Computed values

Compound  Symmetry  System  Method  Remark  Calculated E$_{g}$ (direct) [eV]  experiment
P2 Pb1 Sn1  R3m, No. 160  (0001)-plane biaxial strain: +3%  r2SCAN+D3(BJ)  -  0.554  -
hexagonal BN  -  -1.6% uniaxial deformation along [1$\bar{1}$00]  SCAN  doubtful: the k-points may have missed a band edge, or a crossing of bands  4.075  BN (hexagonal (layered), P63/mmc): smallest direct gap = 6.42 eV (film, 300 K, photocurrent excitation spectroscopy)
Ge1 O8 Si2 Sn1  P3, No. 143  -  HSE06@PBE  -  5.411  -
AuSbO2  R-3m  -  GGA-PBE  doubtful: the gap is so narrow that the bands may be crossed or inverted  1.569  -